First-principles data

crystal; symmetry; case; theory; average volume per atom [Å³/atom]; measured
LuGa32Al15O72; P3; -; r²SCAN; 9.4; -
DyRu2Si2; I4/mmm; -; r²SCAN; 16.5; volume 16.04 Å³/atom (diffraction)
Ag8Cd4Ge3IrTe12Se4; Cm; -; r2SCAN+rVV10; 29.8; -
AlTeI; P21/c; -; r2SCAN+rVV10; 35.7; -
Al2GeS; P-4m2; -; r²SCAN; 21.9; -
TaNbN; P4/nmm; -; r²SCAN; 13.2; -
CaFe4O6; Cmcm; -; r²SCAN; 10.4; volume 10.61 Å³/atom (diffraction)
Cr4Ni15Ga; I4/m; -; r²SCAN; 11.0; -
KBaVO4; Pnma; -; r²SCAN; 17.0; volume 17.08 Å³/atom (diffraction)
AuSeO3; P-1; -; r2SCAN+D4; 15.6; -
Ti2TaNb; Fm-3m; -; r²SCAN; 17.8; -
Ti3Mo3B4; Amm2; -; r²SCAN; 11.4; -
InSb7(PO4)8; Cm; -; rev-vdW-DF2; 13.5; -
Nd2Ga2Se; R-3m; -; r²SCAN; 24.2; -
Mg4Fe3SnP16O48; P-1; -; r2SCAN+U; 12.4; -
Ca4Ti4O11; P1; -; r2SCAN+U; 11.9; -
Ti16Si32N; Pmm2; no spin; r²SCAN; 14.1; -
Co5Pt4; I4/mmm; -; r²SCAN; 13.0; -
TlLa4Te3; I4/mmm; -; r2SCAN+rVV10; 34.1; -
LaIrGe; I41md; -; r²SCAN; 22.7; -
CdZn15Be16Se32; I-4; -; B3LYP; 20.8; -
Ca2FeMoO6; P2_1/c; -; HSE06; 11.4; volume 11.52 Å³/atom (diffraction)
BaBi2O4; C2/m; -; r²SCAN; 21.6; -
CdIn4P4S; R3m; -; r2SCAN+rVV10; 25.4; -